Simulation summary

fergusonite lutetium niobate [C2/c], substitutional Sb impurity at the Lu site, substitution level 1/4
functional: r2SCAN+D3(BJ)-ATM
calculated largest gap near E<sub>F</sub>: 2.526 eV
calculated ε(lowest unoccupied) − ε(highest occupied): 2.526 eV

Zn<sub>4</sub>SSe<sub>3</sub> [#121], neutral Se monovacancy (VSe) (site 2 of 2), cell size N<sub>atoms</sub> = 32
functional: DFT (PBEsol)
calculated largest gap near E<sub>F</sub>: 1.568 eV
calculated ε(lowest unoccupied) − ε(highest occupied): 1.568 eV

Cs4ZnAs2 [R-3m], neutral Cs vacancy (4-fold site), 28-atom cell
functional: DFT (r2SCAN)
calculated largest gap near E<sub>F</sub>: 1.078 eV
calculated ε(lowest unoccupied) − ε(highest occupied): 0.000 eV

gallium aluminum nitride (GaAl<sub>4</sub>N<sub>5</sub>) [#8], neutral F interstitial (F<sub>i</sub>), cell size N<sub>atoms</sub> = 50
functional: MS0
calculated largest gap near E<sub>F</sub>: 3.707 eV
calculated ε(lowest unoccupied) − ε(highest occupied): 0.000 eV

gallium sulfide (GaS) [#166], Co incorporated on the Ga sublattice (CoGa), sublattice concentration 1/14
functional: DD-r2SCANH
remark: doubtful
calculated largest gap near E<sub>F</sub>: 1.194 eV
experiment: GaS (3-layer polytype, R-3m): band gap = 2.55 eV (film, room-temperature photoluminescence)

Al<sub>3</sub>PAsSb [#156], Ge incorporated on the Sb sublattice (GeSb), 1 in every 4, with +2.4% equibiaxial strain parallel to (0001) in the ordered crystal's frame
functional: r2SCAN0
remark: doubtful: the k-mesh, or the interpolation on it, may be too coarse
calculated largest gap near E<sub>F</sub>: 1.308 eV

MoNa<sub>5</sub>NO<sub>4</sub> [#63], P incorporated on the N sublattice (PN), sublattice concentration 1/4
functional: hybrid DFT (HSE06)
calculated largest gap near E<sub>F</sub>: 3.236 eV
calculated ε(lowest unoccupied) − ε(highest occupied): 3.236 eV

Rb-K-Mg-Bi compound RbKMg<sub>2</sub>Bi<sub>2</sub> [#99]
functional: OFR2
calculated largest gap near E<sub>F</sub>: 0.629 eV
calculated ε(lowest unoccupied) − ε(highest occupied): 0.629 eV